DFT-r2SCAN gives S on the C site in MAX-phase V2GaC (on 1 of 8 sublattice sites) a D(E) averaged from about 0.4 eV below to about 0.4 eV above E_F of 0.601 states/eV per atom.

DFT-r2SCAN gives a neutral interstitial B atom in titanium telluride Ti3Te (Pm-3n) (supercell of 32 atoms) a largest host-atom relaxation distance of 0.703 Å.

PET-OMAD-S (machine-learned potential) gives the (110) BaCaCdAsBi surface (Cmc2_1) (8.9 Å thick) a surface energy of 0.64 J m⁻².

r²SCAN+rVV10 gives Nb on the Al site in L12 trinickel aluminide (on 1 of 8 sublattice sites) a substitution energy of 0.32 eV.

DFT (LDA) gives N on the S site (4-fold site) in scandium manganese sulfide Sc2MnS4 (C2/m) (on 1 of 16 sublattice sites) (remark: doubtful: it includes the strain energy of another functional's geometry) a substitution energy of 1.29 eV.

PBEsol+DMFT predicts that the lanthanum molybdenum oxide La2Mo2O7 (I4_1/amd) has a largest local d moment surviving at long times in the paramagnet of 1.710 μ_B and a maximum short-time (τ = 0) d-shell moment of 2.162 μ_B.

DFT-HSE06 predicts that the (11-20) surface of Ge2HfTiO6 (R3m) (8.4 Å film) has an ionisation energy of 4.72 eV.

DFT-PBEsol predicts that Ge on the Si site in Nb4AlSiC2 (P-6m2) (on 1 of 4 sublattice sites) has a D(E) averaged from about 0.4 eV below to about 0.4 eV above E_F of 0.392 states/eV per atom.

GAM predicts that Ti on the Y site in double perovskite Ba2YSbO6 (Fm-3m) (on 1 of 4 sublattice sites) (remark: doubtful: it includes the strain energy of another functional's geometry) has a substitution energy of 2.96 eV.

HSE06+D3(BJ) gives a nanosheet of ordered Zr0.6Ti0.4S2 (C2/m) (2L) a calculated E_g (direct) of 1.412 eV.

DFT-PBEsol predicts that CuSbS2 (C2/c) has an a-axis lattice constant of 7.651 Å, a b-axis lattice constant of 8.128 Å, a lattice constant c of 6.418 Å, a volumetric mass density of 5.154 g/cm³, an average nearest-neighbor distance of 2.342 Å and a cell angle beta (conventional cell) of 126.3 degrees. In the lab, CuSbS2 (chalcostibite, Pnma) shows a density of 4.95 g/cm³.

OFR2 predicts that intermetallic W5Mo4 (I4/mmm) has a D(E) averaged from about 0.4 eV below to about 0.4 eV above E_F of 0.539 states/eV per atom.

DFT-r2SCAN gives intermetallic Zr6GaBi2 (P-62m) a D(E) averaged from about 0.4 eV below to about 0.4 eV above E_F of 0.423 states/eV per atom, an isotropic shear modulus μ (Hill approximation) of 55.07 GPa, a VRH-averaged elastic modulus E of 141.1 GPa, a C11 of 189.2 GPa, a C12 of 80.81 GPa and a C13 of 74.18 GPa.

MACE-MPA-0+D3(BJ) (machine-learned potential) gives the (001) face of potassium mercury chloride K2HgCl4 (C2/m) (20.6 Å thick) a surface energy of 0.20 J m⁻².

HSEsol predicts that the (11-20) face of manganese mercury telluride MnHgTe2 (R-3m) (7.6 Å thick) (remark: doubtful: this k-mesh is coarse for a metal) has a WF of 4.68 eV.

DFT-PBEsol gives the (100) ordered Ga0.8Al0.2As surface (Imm2) (8.1 Å thick) an ionisation energy of 5.07 eV.

PBEsol+DMFT predicts that Fe6Ga2B (P-62m) has a largest local d moment surviving at long times in the paramagnet of 1.702 μ_B and a maximum short-time (τ = 0) d-shell moment of 2.261 μ_B.

DFT-r2SCAN predicts that Ag on the Cu site in intermetallic Ca2LaCu (P4mm) (on 1 of 8 sublattice sites) has an a-axis lattice constant of 3.669 Å, a lattice constant c of 9.690 Å, an average distance from the dopant site to its 8 nearest neighbors of 3.190 Å and a relative change in volume per atom of 0.719 %.

DFT-r2SCAN predicts that a neutral B interstitial in Ca2IrCuN (P4/mmm) (30-atom cell, from the pure elements) has a formation enthalpy of 0.68 eV.

revTPSS predicts that InAl2As2Sb (I-4m2) has a calculated maximum bandgap in the neighbourhood of the Fermi energy of 0.857 eV and a calculated E_LUMO − E_HOMO of 0.857 eV.

DFT-PBEsol predicts that Nb (Im-3m) has a B_0 of 184 GPa. When Nb (Im-3m) is measured, the bulk modulus is 170 GPa.

DFT-r2SCAN gives Ag on the Ti site (next to 12 Co and 4 Ti) in intermetallic Ti3NbCo8 (Cm) (on 1 of 9 sublattice sites) a D(E) averaged from about 0.4 eV below to about 0.4 eV above E_F of 1.315 states/eV per atom.

HISS gives Hf substituting for Ti in TiNi7 (Fm-3m) (1 in 4) (remark: doubtful: the cells may be in different spin or electronic states, so their differences needn't come from the stated change) a D(E) averaged from about 0.4 eV below to about 0.4 eV above E_F of 0.210 states/eV per atom, a spin polarization near E_F of -25.35 % and a cell spin magnetic moment of 13.82 μ_B.

HISS gives the (010) face of Gd2Si2O7 (gadolinium disilicate) (P2_1/c) (5.5 Å thick) a CBM depth below vacuum of 1.67 eV.